First-principles data

With PBEsol, we obtain for In3Al2Sb2As3 in R3m (-1% uniaxial strain along [1-100]) (remark: without LO-TO splitting) a top zone-centre optical mode of 354 1/cm.
Calculations on GaZnBa in Imm2 with PBEsol yield a bulk modulus B0 of 32 GPa.
Calculations on Sn2GeSi in Fmm2 (-1% biaxial strain in the (100) plane) with PET-MAD-S 1.6 (machine-learned potential) yield a mean atomic volume of 29 Å³ per atom.
With r2SCAN, we obtain for Al2LaSi2 in P-3m1 (biaxially strained by +2% in the (0001) plane) a mean atomic volume of 22 Å³ per atom.
With r2SCAN, we obtain for La3NOSeS in Cm a mean atomic volume of 24 Å³ per atom.
Calculations on IrLiSe2 in R-3m (biaxially strained by -1.5% in the (11-20) plane) with HSE06 yield a calculated band gap of 1.6 eV.
With HSE06, we obtain for Zn7S2Se2Te3 in R3m a calculated direct band gap of 1.275 eV and a directionally averaged hole effective mass (harmonic mean) of 0.330 m0.
With rev-vdW-DF2, we obtain for Sn3Si5 in R3m (pressure: 8 GPa) (remark: doubtful: the gap is so narrow that the bands may be crossed or inverted) a calculated direct band gap of 0.110 eV.
Calculations on RuSi in Immm with PBEsol yield an E_f of -0.6 eV/atom. Measurements on RuSi (phase not stated) find a formation enthalpy of -84.098 kJ/mol.
Calculations on AlCu2 in Cmc21 with PET-MAD-S 1.6 (machine-learned potential) yield a lowest optical phonon frequency at Γ (imaginary shown as negative) of 77.06 1/cm.
With PBEsol, we obtain for SnAgSr in P63/mmc (same cell size and shape as BaAgSn) a phonon contribution to the basal-plane electrical resistivity at 300 K of 53.90 μΩ-cm, an EPC constant λ of 0.940 and an electronic MFP λe (T = 300 K) of 3.699 nm.
With r2SCAN, we obtain for GaAlFe4B4 in C2/m an E_f of -0.2 eV/atom.
Calculations on half-Heusler IrTaGe (biaxially strained by +2% in the (110) plane) with HISS yield a calculated band gap of 1.8 eV. Experimentally, unstrained IrTaGe (cubic half-Heusler (LiAlSi-type), F-43m) has a band gap of 1.64 eV (ceramic, 300 K, UV-vis diffuse reflectance).
Calculations on Ga3CuP2S2 in P-4m2 with PBEsol (remark: without LO-TO splitting) yield a top zone-centre optical mode of 383 1/cm.
With PBEsol, we obtain for KCuCl2 in I-42d (+1.5% biaxial strain in the (001) plane) a mean atomic volume of 24 Å³ per atom.
With HISS, we obtain for MnCo2Ge in Fm-3m (at 10 GPa) a calculated band gap of 0.0 eV. In experiments on MnCo2Ge (L21 Heusler, Fm-3m) at ambient pressure, the band gap is 0 eV (metallic, no gap).